DFT results

Calculations on elpasolite Cs2KScCl6 (Fm-3m) with DFT-PBE yield a volume of 33.9 Å³ per atom. With DFT-PBE, we obtain for a BaSn(001) slab (Cmcm) (film thickness 14.2 Å) (remark: doubtful) a density of states within about 0.2 eV of the Fermi level of 0.505 states/eV per atom. Calculations on the (001) surface of Te (Pm-3m) (9.6 Å film) with DFT (LDA) (remark: doubtful: it includes the strain energy of another functional's geometry) yield a surface energy of 0.28 J/m². With PBE+D3(BJ), we obtain for a free-standing 2D crystal of ordered Hf0.4Zr0.6S2 (C2/m) (2-layer-thick film) a cleavage energy of 0.43 J/m². With DFT-PBEsol, we obtain for B2NP (P3m1) a computed widest gap near the Fermi level of 0.326 eV and a computed gap between filled and empty levels of 0.326 eV. With PET-OMAD-S+D3(BJ) (machine-learned potential), we obtain for ordered PbHf0.25Zr0.75S3 (Pm) a formation energy of -1.29 eV per atom. With DFT-PBE, we obtain for a L11 PtCu(10-10) slab (R-3m) (film thickness 3.9 Å) a work function of 5.28 eV. With DFT-PBE, we obtain for the (100) surface of MoPt (Pmma) (11.2 Å film) a mean distance to the nearest neighbour of 2.697 Å, a distance between the film's outermost nuclei of 8.950 Å and a shortest distance between two atoms of 2.655 Å. Experimentally, ZrTi2O (Cmmm) has a = 4.838, b = 8.147, c = 6.107 Å (diffraction, on the paper's own axes). With DFT-PBE, we obtain for ZrTi2O (Cmmm) a lattice constant a of 4.931 Å, a lattice constant b of 8.116 Å and a lattice constant c of 6.068 Å. Calculations on ordered Ta0.6Nb0.4C (Immm) with PET-OMat-S (machine-learned potential) yield a shear modulus (Hill average) of 170.7 GPa and a Young's modulus (Hill average) of 431.6 GPa. With DFT-r2SCAN, we obtain for ordered Ba0.5Sr0.5ZrO3 (R3m) (remark: doubtful) a hole mass (harmonic mean over directions) of 1.301 m_e. With DFT-PBE, we obtain for Sb incorporated on the Te sublattice in zinc-blende cadmium telluride (F-43m) (site fraction 1/16) a substitution energy of 1.54 eV.